Calculated properties

With hybrid DFT (HSE06), we obtain for orthorhombic ordered Sc$_{0.25}$In$_{0.5}$Al$_{0.25}$N (Amm2) (at 4 GPa) a calculated smallest direct gap of 2.470 eV.
Calculations on tetragonal Rh$_5$Cu (P4/mmm) with hybrid DFT (HSE06) yield a volume of 13.3 Å³/atom.
Calculations on orthorhombic ordered ScSi$_{0.5}$Ge$_{0.5}$ (Amm2) with MS2 (remark: doubtful: it includes the strain energy of another functional's geometry) yield an energy of formation of -0.83 eV/atom.
Calculations on tetragonal CuAu$_2$Zn$_3$ (P4/mmm) with r²SCAN+rVV10 yield a volume of 14.4 Å³/atom.
Calculations on rhombohedral TaNbV$_2$C$_3$ (R3m) with DFT (r2SCAN) yield a volume of 11.1 Å³/atom.
Calculations on tetragonal CaIrPtSi$_2$ (I-4m2) with MS1 yield an energy of formation of -0.83 eV/atom.
Measurements on CaCuO2 (infinite-layer, P4/mmm) find a highest zone-centre phonon of 573 cm⁻¹ (film, 300 K, infrared reflectivity). Calculations on tetragonal CaCuO$_2$ (P4/mmm) (+1% biaxial strain in the (100) plane) with DFT-PBEsol (remark: without LO-TO splitting) yield a top optical phonon of 621 cm-1.
With hybrid DFT (HSE06), we obtain for rhombohedral PdAu$_2$Zn$_2$ (R-3m) (-1.5% biaxial strain in the (0001) plane) a density of states within about 0.2 eV of the Fermi level of 0.167 states/eV per atom, an energy relative to the unstrained cell of 5.258 meV/atom and a mean in-plane stress, positive in tension of -3.545 GPa.
Calculations on CaCoMnGe2 (I-4m2) (+1.5% biaxial strain in the (001) plane, other dimensions held) with DFT-PBEsol (remark: without LO-TO splitting) yield a top optical phonon of 294 cm-1.
Calculations on tetragonal La$_6$InAgZn$_4$ (I4/mmm) (on the lattice of Y6InAgZn4) with DFT-PBEsol (remark: without LO-TO splitting) yield a top optical phonon of 178 cm-1.
With DFT (r2SCAN), we obtain for orthorhombic Sr$_2$Mg$_2$PdPtSi$_4$ (C222) (+2.25% biaxial strain in the (100) plane) a lattice constant a of 5.933 Å, a lattice constant b of 11.05 Å, a lattice constant c of 6.149 Å, a density of 5.252 g/cm³, a mean distance to the nearest neighbour of 2.666 Å and a shortest distance from Mg to its first shell of neighbours of 2.625 Å.
With PET-OMat-S (machine-learned potential), we obtain for cubic VMnFeSn (F-43m) an energy of formation of -0.04 eV/atom.
Calculations on trigonal ZnSnSe (P3m1) with hybrid DFT (HSE06) yield a density of states within about 0.2 eV of the Fermi level of 0.307 states/eV per atom, a mean Fermi velocity of 8.980 10⁵ m/s, a shear modulus (Hill average) of 22.86 GPa, a Young's modulus (Hill average) of 59.69 GPa, an elastic constant C11 of 82.32 GPa and an elastic constant C12 of 24.73 GPa.
With r²SCAN+D3(BJ), we obtain for HfH2S2 (C2/m) (remark: doubtful) a lattice constant c of 8.393 Å.
With DFT-PBEsol, we obtain for orthorhombic ordered Al$_{0.5}$Ga$_{1.5}$SbBi (Fmm2) an energy of formation of -0.02 eV/atom.
With SevenNet-l3i5 (machine-learned potential), we obtain for hexagonal Zr$_5$MoN$_6$ (P-6m2) an elastic constant C44 of 111.9 GPa, a Poisson's ratio (Hill average) of 0.315, a longitudinal speed of sound in a polycrystal of 7.582 km/s, a transverse speed of sound in a polycrystal of 3.940 km/s and an elastic Debye temperature of 574.9 K.
Calculations on Hg3SeTe2 (I-4m2) (-2.25% uniaxial strain along [100], other dimensions held) with PET-OMAD-S (machine-learned potential) (remark: without LO-TO splitting) yield a top optical phonon of 153 cm-1.
Calculations on hexagonal Ba$_2$PdAuP$_2$ (P-6m2) (at 2 GPa) with DFT (r2SCAN) (remark: without LO-TO splitting) yield a top optical phonon of 261 cm-1.
Calculations on orthorhombic ordered SnSe$_{0.8}$Te$_{0.2}$ (Immm) with DFT-PBEsol (remark: without LO-TO splitting) yield a top optical phonon of 146 cm-1.
With DFT (LDA), we obtain for orthorhombic SiSSe (Ima2) (remark: doubtful: it relaxed to a cell whose proportions differ from the given one's by over 8%; without LO-TO splitting) a top optical phonon of 582 cm-1.
Calculations on famatinite In$_{0.25}$Ga$_{0.75}$As with PBE0 yield a volume of 24.2 Å³/atom.
Calculations on Hf6CuAg5 (Cmm2) with DFT-PBEsol (remark: without LO-TO splitting) yield a top optical phonon of 173 cm-1.
Calculations on rhombohedral Cu$_2$SnCl$_6$ (R3) (+1.5% biaxial strain in the (0001) plane) with r²SCAN+D3(BJ)-ATM+SOC yield a calculated smallest direct gap of 0.907 eV.
In the lab, unstrained BN (rhombohedral, ABC stacking, R3m) shows a highest zone-centre phonon of 1366 cm⁻¹ (powder, Raman spectroscopy). With r²SCAN+rVV10, we obtain for r-BN (R3m) (-1% biaxial strain in the (0001) plane) (remark: without LO-TO splitting) a top optical phonon of 1421 cm-1.
With r²SCAN50+SOC, we obtain for tetragonal BeCu$_2$SnTe$_4$ (I-4) a volume of 26.9 Å³/atom.
Calculations on RbScGeBr2Cl4 (C2) with vdW-DF-cx (remark: doubtful) yield a mean electron mass of 6.12 m_e.
With DFT (r2SCAN), we obtain for gupeiite (triiron silicide) (-2.4% uniaxial strain along [001], other dimensions held) a mean distance to the nearest neighbour of 2.416 Å, a shortest distance from Si to its first shell of neighbours of 2.416 Å and a longest distance from Si to its first shell of neighbours of 2.416 Å.
Calculations on orthorhombic Au$_2$AgAl (Immm) with r²SCAN+rVV10 yield a density of states within about 0.2 eV of the Fermi level of 0.264 states/eV per atom and a mean Fermi velocity of 11.31 10⁵ m/s.
Calculations on orthorhombic ordered Ba$_{0.5}$Sr$_{0.5}$ZrO$_3$ (Imm2) (on the lattice of BaSrPb2O6) with hybrid DFT (HSE06) yield a calculated smallest direct gap of 4.887 eV.
Calculations on tetragonal ordered In$_{0.5}$Al$_{0.5}$P (P-4m2) (at 1.5 GPa) with GFN1-xTB (tight binding) (remark: without LO-TO splitting) yield a top optical phonon of 388 cm-1.
With DFT (r2SCAN), we obtain for monoclinic AgGaSSe (C2/m) (on the lattice of InGaSSe) a density of states within about 0.2 eV of the Fermi level of 0.472 states/eV per atom.
Calculations on ZnLuNO (Pmma) with r²SCAN-L yield a calculated smallest direct gap of 1.171 eV.